DFT results

## Mg2HfSnO6 [I4/m]
MACE-MPA-0 (machine-learned potential) results
remark: without LO-TO splitting
ω_max(Γ): 883 cm^-1

## aluminium orthophosphate [#82]
r²SCAN results
remark: without LO-TO splitting
ω_max(Γ): 1117 cm^-1

## ordered Si₀.₅Ge₀.₅ [#40], uniaxial [100] strain of +1.6%
PET-MAD-S 1.6 (machine-learned potential) results
remark: without LO-TO splitting
ω_max(Γ): 465 cm^-1
measured: Si0.5Ge0.5 (diamond-type random alloy, Fd-3m): highest zone-centre phonon = 490 cm⁻¹ (film, 300 K, Raman scattering)

## ordered Sc₀.₅In₀.₅N [#123]
PBEsol results
remark: without LO-TO splitting
ω_max(Γ): 507 cm^-1

## zirconium(IV) silicate [#187]
PBEsol results
remark: without LO-TO splitting
ω_max(Γ): 1174 cm^-1
measured: ZrSiO4 (zircon, tetragonal, I41/amd): highest zone-centre phonon = 1008 cm⁻¹ (Raman spectroscopy)

## NiZrCo₆Ge₅ [#187]
PET-OMat-S (machine-learned potential) results
remark: without LO-TO splitting
ω_max(Γ): 351 cm^-1

## Ta₂SiC [#123]
PBE results
remark: without LO-TO splitting
ω_max(Γ): 482 cm^-1

## otavite (CdCO3) [R-3c]
PBE results
remark: without LO-TO splitting
ω_max(Γ): 1354 cm^-1
measured: highest zone-centre phonon = 1393 cm⁻¹ (powder, Raman at ambient conditions)

## ordered Ge₀.₇₅Sn₀.₂₅O₂ [#12]
PBEsol results
remark: without LO-TO splitting
ω_max(Γ): 792 cm^-1

## BeNi [Pm-3m]
AM05 results
remark: without LO-TO splitting
ω_max(Γ): 510 cm^-1

## WTi [#65]
PET-MAD-S 1.6 (machine-learned potential) results
remark: without LO-TO splitting
ω_max(Γ): 226 cm^-1

## rutile tin(IV) oxide [#136], (001) in-plane biaxial strain of -2%
PBE results
remark: without LO-TO splitting
ω_max(Γ): 740 cm^-1
measured: unstrained SnO2 (rutile, P42/mnm): highest zone-centre phonon = 782 cm⁻¹ (single crystal, B2g, Raman active)

## Zr₂SrBaO₆ [#38]
SevenNet-0 (machine-learned potential) results
remark: without LO-TO splitting
ω_max(Γ): 737 cm^-1

## ordered Hf₀.₅Zr₀.₅O₂ [#115], +1.6% [110] uniaxial strain, lateral dimensions fixed
PBE results
remark: without LO-TO splitting
ω_max(Γ): 623 cm^-1

## HfGeZr2S8 [P-42m]
SevenNet-l3i5 (machine-learned potential) results
remark: without LO-TO splitting
ω_max(Γ): 340 cm^-1

## Co₂PbCO [#69]
PET-OMat-S (machine-learned potential) results
remark: doubtful: it relaxed to a cell whose proportions differ from the given one's by over 8%; without LO-TO splitting
ω_max(Γ): 851 cm^-1